formula	symmetry	case	functional	remark	result	expt.
ordered Nb0.5Ta0.5Si2	F222, No. 22	-	PBEsol	-	ρ_calc 7.422 g/cc; mean nearest-neighbour (NN) spacing 2.542 Å; lattice parameter a 4.765 Å; unit-cell edge length b 8.389 Å; lattice parameter c 8.645 Å; mean Nb-site bond distance (CN = 14) 2.856 Å	-
manganese iron copper oxide Mn3FeCu3O8	P-1, No. 2	-	PBE+U	-	magnetic moment 0.01 μ_B/atom	-
C1 N2 Nb2 Ta1	Imm2, No. 44	(010) plane strained biaxially by +2%	PET-OMat-S (machine-learned potential)	-	E(ε) − E(0) 16.23 meV atom⁻¹; average in-plane stress (σxx + σyy)/2 (tensile > 0) 10.52 GPa	-
ordered Ga0.5Al1.5O3	R-3, No. 148	(0001) plane strained biaxially by -1%	PBEsol	-	average volume per atom 9.3 Å³/atom	-
AlPN2	P3m1	-	LDA	-	density of states within about 0.4 eV of the Fermi energy 0.249 states/eV per atom	-
ordered Hf0.5Zr0.5Se2	C2/m, No. 12	-	PBE+D3(BJ)	-	frequency of the lowest Γ-point optical mode (negative values denote imaginary frequencies) 59.08 cm^-1	-
Hg1 Pb1 Se1 Te1	P4/mmm, No. 123	6 GPa	PET-OMAD-S (machine-learned potential)	-	average volume per atom 25.7 Å³/atom	-
ScB5P6	P-62m	-	PET-OMAD-S (machine-learned potential)	doubtful: it includes the strain energy of another functional's geometry	ΔHf 0.20 eV per atom	-
tantalum niobium vanadium nitride TaNbVN3	P-6, No. 174	(11-20) plane strained biaxially by +1%	PBEsol	-	(11-20) out-of-plane strain -0.705 %	-
lithium lutetium aluminum selenide LiLu4AlSe8	F-43m, No. 216	(110) plane strained biaxially by +1.2%	PBEsol	-	ρ_calc 6.348 g/cc; mean nearest-neighbour (NN) spacing 2.553 Å; shortest Lu–neighbor distance in the first coordination shell 2.708 Å; d_max from Lu to its first coordination shell 2.875 Å; (110) out-of-plane strain -1.058 %	-
scandium gallium oxide ScGaO3	R-3, No. 148	-	PBEsol	-	ρ_calc 5.059 g/cc; mean nearest-neighbour (NN) spacing 1.988 Å; lattice parameter a 5.165 Å; lattice parameter c 27.73 Å	-
Na4Mg2SeS3	Fmm2	-	PBEsol	-	total (electronic + ionic) dielectric constant 6.8	-
hexagonal-diamond germanium	-	-	PET-OMat-S (machine-learned potential)	-	average volume per atom 24.0 Å³/atom	Ge (Fd-3m): volume = 22.64 Å³/atom (298 K, diffraction)
ordered InSe0.5S0.5	-	two-dimensional crystal	HSE06	doubtful	EA 4.09 eV	-
titanium orthosilicate (TiSiO4)	Cmmm, No. 65	-	PET-OMat-S (machine-learned potential)	without LO-TO splitting	highest-frequency Γ mode without LO–TO splitting 830 cm^-1	-
lithium copper antimonide LiCuSb	P63mc, No. 186	-	PET-OMAD-S (machine-learned potential)	-	average volume per atom 17.4 Å³/atom	-
Ga2AlP3	I-4m2	on the lattice of Ga2AlAs3	PBEsol	-	elastic constant C33 93.46 GPa; elastic constant C44 53.75 GPa; Poisson's ratio (Voigt–Reuss–Hill average) 0.143; polycrystalline longitudinal elastic wave velocity vl 5.855 km/s; polycrystalline transverse sound velocity 3.780 km/s; Debye temperature (elastic) 435.6 K	-
WMo2 intermetallic	I4/mmm, No. 139	-	EAM (force field)	-	average volume per atom 15.8 Å³/atom	-
SnPtS4	-	sheet, on the lattice of SnPtSe4	PBEsol	-	calculated E_gap 1.36 eV	-
Al4TeSe2S	R3m	-	LDA	-	hole effective mass (harmonic mean over directions) 0.301 m_0; Voigt–Reuss–Hill shear modulus 18.92 GPa; E_VRH 47.70 GPa; elastic constant C11 93.98 GPa; elastic constant C12 25.37 GPa	-
Br2 N2 Nb1 W1	P-6m2, No. 187	-	PET-OMat-S (machine-learned potential)	-	frequency of the lowest Γ-point optical mode (negative values denote imaginary frequencies) -142.1 cm^-1	-
monoclinic HfO2	P21/c	-	r²SCAN	-	average electron effective mass 1.51 m_0	-
ruthenium palladium iridium silicide RuPdIrSi6	P3m1, No. 156	-	LDA	-	average volume per atom 15.0 Å³/atom	-
zirconium titanium niobium nitride Zr2Ti2NbN5	Immm, No. 71	16 GPa	LAK	-	density of states within about 0.2 eV of the Fermi energy 0.386 states/eV per atom	-